When intermetallic Na23Ba6Ag (space group No. 225) is calculated with HSE06, the calculated energy gap is 0.00 eV. When R-Nb2O5 (space group No. 12) is calculated with HSE06, the calculated energy gap is 3.86 eV. In experiments on Nb2O5 (amorphous), the band gap is 3.4 eV. We ran HSE06 on BaErAgSe3 (barium erbium silver selenide) (space group No. 63) (remark: 4f levels left out) and found that its calculated energy gap is 2.04 eV. When intermetallic TbAuCd (space group No. 189) is calculated with r2SCAN (remark: 4f levels left out), the calculated energy gap is 0.00 eV. We ran r2SCAN on RbPd4As2 (space group Cmmm) and found that its calculated energy gap is 0.00 eV. When intermetallic Pt6Cu2Al (space group No. 136) is calculated with r2SCAN, the calculated energy gap is 0.00 eV. When GeNTi2 (space group No. 194) is calculated with HSE06, the calculated energy gap is 0.00 eV. We ran HSE06 on BaCu2Se2 (space group Pnma) and found that its calculated energy gap is 1.69 eV. In experiments on BaCu2Se2 (Pnma), the band gap is 1.63 eV (diffuse reflectance). When orthorhombic PtSi (space group Pnma) is calculated with HSE06, the calculated energy gap is 0.00 eV. Experiment gives it a band gap of 0 eV (B31, a metal, no gap). When Ge7MgSc16Se32 (space group No. 215) is calculated with HSEsol, the calculated energy gap is 1.10 eV. When Cu2LiPS4 (space group No. 121) is calculated with HSE06, the calculated energy gap is 2.86 eV. We ran r2SCAN+rVV10 on Cs3In2I7 (space group I4/mmm) and found that its calculated energy gap is 0.00 eV.